Simulation summary

Calculations on cubic Laves phase LuAl2 (Fd-3m) with MACE-MPA-0 (a learned potential that was trained on PBE), at its own relaxed structure and not DFT's yield a volume of 19.4 Å³ per atom. Calculations on Rh2TiSn (I4/mmm) with LAK yield a volume of 16.2 Å³ per atom. With LDA, we obtain for Pb4V2O4(Se2O5)(SeO3)4 (Fdd2) a volume of 14.0 Å³ per atom. In the lab, it shows a volume of 15.07 Å³/atom (296 K, diffraction). Calculations on zircon-type YVO4 with PBE0 yield a volume of 13.2 Å³ per atom. Measurements on YVO4 (I41/amd) find a volume of 13.28 Å³/atom (diffraction).